rhombohedral potassium hexafluoroarsenate(V) in R$\bar{3}$ was studied in r2SCAN+rVV10 (remark: without LO-TO splitting), where its ω$_{max}$(Γ) equals 692 cm-1. When it is measured, the highest zone-centre phonon is 703 cm⁻¹ (powder, infrared absorption).
Within PBEsol+U, orthorhombic CuBeF$_{4}$ in Pnma (remark: without LO-TO splitting) is found to have an ω$_{max}$(Γ) of 862 cm-1.